DFT results

We ran r²SCAN+rVV10 on LiGaBr3 (space group P21/m) and found that its volume is 26.5 Å³ per atom.
We ran r²SCAN+rVV10 on orthorhombic MnSb2S4 and found that its volume is 22.3 Å³ per atom. Experimentally, it has a volume of 22.45 Å³/atom (diffraction).
When cubic BaGe2 (space group P4_332) is calculated with r²SCAN, the volume is 27.9 Å³ per atom. Measurements on BaGe2 (I41/amd) find a volume of 27.76 Å³/atom (diffraction).
When trigonal Cs6Te2S (space group P-3m1) is calculated with PBE, the volume is 55.9 Å³ per atom.
When vacancy-ordered double perovskite Cs2ZrBr6 (space group Fm-3m) is calculated with r²SCAN+rVV10, the volume is 34.9 Å³ per atom.
When tetragonal BaCu4Al4 (space group I4/m) (nonmagnetic calculation) is calculated with r²SCAN, the volume is 18.2 Å³ per atom.
We ran r²SCAN on monoclinic Rb3ZnP2H (space group Cm) and found that its volume is 36.2 Å³ per atom.
When Heusler UPd2Pb is calculated with r²SCAN, the volume is 20.9 Å³ per atom.
When CuFeOF3 (space group C2/m) is calculated with r²SCAN+U, the volume is 11.2 Å³ per atom.
When rhombohedral CsTaF6 (space group R-3) is calculated with r²SCAN, the volume is 18.1 Å³ per atom.
When tetragonal Cs2CdCrCl6 (space group I4/mmm) is calculated with r²SCAN+U+rVV10, the volume is 27.3 Å³ per atom.
When orthorhombic NaCoPO4 (space group Aem2) is calculated with PBE, the volume is 14.4 Å³ per atom. Measurements on NaCoPO4 (P21/c) find a volume of 13.75 Å³/atom (150 K, diffraction).
We ran r²SCAN+rVV10 on orthorhombic Tl3NbO4 (space group Imm2) and found that its volume is 20.5 Å³ per atom.
We ran r²SCAN on LaCo2 (space group R3m) and found that its volume is 16.8 Å³ per atom.
We ran r²SCAN on orthorhombic Ta2FeSi2 (space group Immm) and found that its volume is 14.1 Å³ per atom.
When triclinic Zn3Si2S7 (space group P1) is calculated with r²SCAN, the volume is 20.6 Å³ per atom.
When orthorhombic CsGaSnTe4 (space group I222) is calculated with r²SCAN, the volume is 44.2 Å³ per atom.
When monoclinic RbGaO2 (space group C2/c) is calculated with r²SCAN, the volume is 19.3 Å³ per atom.
When CoGa2Te4 (space group I-4) is calculated with r²SCAN, the volume is 30.2 Å³ per atom.
We ran r²SCAN on Cs2SnI6 double perovskite and found that its volume is 46.1 Å³ per atom. Measurements on it find a volume of 43.67 Å³/atom (293 K, diffraction).
We ran r²SCAN+U on monoclinic K2MoF6 (space group C2/m) and found that its volume is 18.8 Å³ per atom.
We ran r²SCAN on rhombohedral LuBi(BO3)2 (space group R-3) and found that its volume is 12.1 Å³ per atom.
When monoclinic Na2CaHfO4 (space group C2/m) is calculated with HSE06, the volume is 12.9 Å³ per atom.
When trigonal LiSrInAs2 (space group P3m1) is calculated with r²SCAN, the volume is 25.0 Å³ per atom.
When orthorhombic Ca2CoFeO5 (space group Ima2) is calculated with r²SCAN+U, the volume is 12.3 Å³ per atom. Experimentally, Ca2CoFeO5 (Pbcm) has a volume of 12.24 Å³/atom (293 K, diffraction).
When tetragonal Rb2NiP2 (space group I4/m) is calculated with r²SCAN, the volume is 35.8 Å³ per atom.
When triclinic NiCoF6 (space group P-1) is calculated with r²SCAN+U, the volume is 11.3 Å³ per atom.
We ran r²SCAN on tetragonal Ba2CuSbO6 (space group P4/mmm) and found that its volume is 13.2 Å³ per atom.
We ran r²SCAN+U on AcFeO3 (space group Imma) and found that its volume is 12.7 Å³ per atom.
When cubic Sr2NiRhO6 (space group Fm-3m) is calculated with r²SCAN+U, the volume is 12.0 Å³ per atom.
We ran r²SCAN on tetragonal LiYbAs (space group P4/nmm) and found that its volume is 20.1 Å³ per atom.
We ran HSE06 on monoclinic CuMnF4 (space group C2/m) and found that its volume is 12.5 Å³ per atom.